First-principles data

We ran LDA+U on ilmenite NiTiO3 (space group R-3) (remark: not the ground state) and found that its max. atomic spin moment ms is 1.652 Bohr magnetons. Experimentally, it has an ordered moment of 2.25 μB (powder, for Ni, neutron diffraction).
We ran GGA-PBEsol on a neutral Ni vacancy (site 1 of 2) in UNi2 (space group P63/mmc) (36-atom cell) and found that its average outward displacement of the defect's nearest neighbors is -0.026 Å and its maximum host-atom displacement Δr_max is 0.080 Å.
When Sr4SSe3 (space group P2/c) is calculated with BEEF-vdW, the calculated largest energy gap near the Fermi level is 2.423 eV and the calculated energy gap between occupied and unoccupied states is 2.423 eV.
When BiLi₂CsBr₆ (space group R3̄) is calculated with HISS, the calculated E_gap is 4.53 eV.
We ran r²SCAN on the (001) surface of LaNiAu2 (space group Cmcm) (7.5 Å film) and found that its work function is 4.20 eV.
We ran HSE on the (100) surface of GaFrP (space group Immm) (3.9-Å-thick slab) (remark: doubtful: it includes the strain energy of another functional's geometry) and found that its surface energy γ is 0.43 J/m².
We ran LDA on the (001) surface of Sc3Zn4Al2 (space group C2/m) (14.5 Å film) and found that its calculated E_gap is 0.00 eV.
When the (010) surface of CuAu₅ (space group Amm2) (7.1-Å-thick slab) is calculated with r²SCAN, the average DOS within approximately ±0.2 eV of the Fermi level is 0.291 states/eV per atom.
When Rh₃Mn₃ScP₄ (space group P6̄m2) is calculated with OFR2, the average DOS within approximately ±0.4 eV of the Fermi level is 0.567 states/eV per atom, the spin polarization near the Fermi level is -15.46 % and the max. atomic spin moment ms is 1.317 Bohr magnetons.
When Sc replacing Ca (ScCa) in rock-salt CaO (space group Fm3̄m) (6.25% Sc-doped) is calculated with r²SCAN, the lattice parameter along the a axis is 4.767 Å, the mean distance between the dopant and its 6 nearest neighbours is 2.241 Å and the change in average atomic volume is -1.714 %.
When Ta replacing Mo (TaMo) (site 1 of 3) in Mo₅W₂C₇ (space group P6̄m2) (20% Ta-doped) is calculated with r2SCAN+SOC, the average DOS within approximately ±0.4 eV of the Fermi level is 0.263 states/eV per atom.
We ran GGA-PBEsol on CaPd3Ti4O12 (space group Im-3) and found that its calculated largest energy gap near the Fermi level is 0.535 eV and its calculated energy gap between occupied and unoccupied states is 0.535 eV.
When the neutral Sn self-interstitial (Snᵢ) in SnSi₄CGe₄ (space group I4̄m2) (supercell size: 50 atoms) is calculated with HSE, the average DOS within approximately ±0.4 eV of the Fermi level is 0.153 states/eV per atom.
When AgNa₄I₅ (space group R3̄m) is calculated with LDA, the calculated E_gap is 2.46 eV.
When NiCo₂Fe₂ (space group I4mm) is calculated with r²SCAN, the lattice parameter along the a axis is 2.460 Å, the c-axis length is 18.50 Å, the density is 8.547 g/cm^3, the mean nearest-neighbor separation is 2.459 Å and the shortest interatomic distance is 2.456 Å.
We ran HSE on Al₄CuAg₃La₂ (space group P4̄m2) and found that its average DOS within approximately ±0.4 eV of the Fermi level is 0.511 states/eV per atom.
We ran GGA-PBEsol on a (100) film of Na3CrO4 (about 10 Å thick (on the ordered crystal's own axes), with S for the outermost O) and found that its calculated E_gap is 0.00 eV.
When Ir substituting for Si in reidite (ZrSiO4) (space group I41/a) (12.5% Ir) is calculated with PBEsol+SOC (remark: doubtful), the total spin moment ms of the cell is 0.444 Bohr magnetons, the max. atomic spin moment ms is 0.255 Bohr magnetons and the max. abs. orbital moment on a single atom is 0.149 Bohr magnetons.
When GeBiSbTe₄ (space group Pm) is calculated with HSE, the calculated Eg^dir is 0.498 eV. Measurements on GeBiSbTe4 (trigonal, R-3m) find a band gap of 0.2 eV.
When Sb replacing In (SbIn) (11-fold site) in In₃Pd₂ (space group P3̄m1) (substitution level 1/18) is calculated with r²SCAN (remark: doubtful), the average DOS within approximately ±0.4 eV of the Fermi level is 0.288 states/eV per atom.
When the (010) surface of SnPb₄S₃Se₂ (space group Imm2) (11.9-Å-thick slab) is calculated with r²SCAN, the E_vac − E_CBM is 3.08 eV.
We ran r²SCAN on In3Ga2Al2As7 (space group P1) and found that its lattice parameter along the a axis is 4.135 Å, its unit-cell edge length b is 9.275 Å and its c-axis length is 10.15 Å.
We ran r2SCAN+rVV10 on neutral antisite Ge on the Ni sublattice (GeNi) in In₂NiGeO₆ (space group R3) (supercell size: 40 atoms) and found that its total spin moment ms of the cell is 6 Bohr magnetons and its max. atomic spin moment ms is 1.676 Bohr magnetons.
We ran GGA-PBEsol on TaTl₂SBr₅ (space group I4mm) (remark: doubtful) and found that its harmonic mean of the directional hole effective masses is 1.241 m0.